DFT results

At the HSE06+D3(BJ) level, monoclinic Al1 In1 S6 Si2 (No. 8) (uniaxial strain ε = +1.2% along [100]) shows a theoretical smallest valence-to-conduction band gap at the same k-point of 2.469 eV, a strain energy of 0.398 meV atom⁻¹ and a σ (uniaxial, tension positive) of 0.512 GPa. According to r²SCAN+D3(BJ)-ATM, rhombohedral Al3 As1 In4 P6 (No. 160) has an electron effective mass of 0.39 mₑ. At the optPBE-vdW level, HfV2S2Se3Te (Cm) shows a N(E) within ~0.4 eV of EF of 0.502 states/eV per atom, a spin polarisation of the electronic states near the Fermi level of 34.74 %, a maximum local spin moment of 1.015 μB and a mixing energy relative to Hf3S2Se3Te and V3S2Se3Te in the Cm structure of 33.49 meV atom⁻¹. At the DFT (LDA) level, LaAg2Si2 (I4/mmm) shows a V/N of 18.7 A^3/atom. Measurements on it find a volume of 19.63 Å³/atom (diffraction).